Simulation summary

r2SCAN+rVV10 run on HfZr2Te3S2 (R-3m), no spin finished: volume = 25 Å³ per atom
r2SCAN+rVV10 run on F3Tl (I-4) finished: volume = 12 Å³ per atom; vs expt.: F3Tl (Pnma): volume 12.40 Å³/atom (diffraction)
DFT-r2SCAN run on Li2Mg3SnTe2 (P3m1) finished: volume = 27 Å³ per atom
DFT-r2SCAN run on Al3BeZr2 (P6_3/mmc) finished: volume = 17 Å³ per atom
r2SCAN+rVV10 run on EuMg2Sb2 (P-3m1) finished: volume = 29 Å³ per atom; vs expt.: volume 29.49 Å³/atom (diffraction)
r2SCAN+rVV10 run on P (Cmmm) finished: volume = 15 Å³ per atom; vs expt.: P (Cmce): volume 19.03 Å³/atom (293 K, diffraction)
DFT-r2SCAN run on B2 InLa finished: volume = 31 Å³ per atom
DFT-PBE run on Cs3TeI (R-3) finished: volume = 70 Å³ per atom
HSEsol run on AcNaS2 (P6_3/mmc) finished: volume = 28 Å³ per atom
r2SCAN+rVV10 run on CuO3V (Pnma) finished: volume = 10 Å³ per atom
r2SCAN+rVV10 run on Au4Pb2S3Se (P2_1) finished: volume = 24 Å³ per atom
DFT-r2SCAN run on Ca3Mg (P4/mmm) finished: volume = 37 Å³ per atom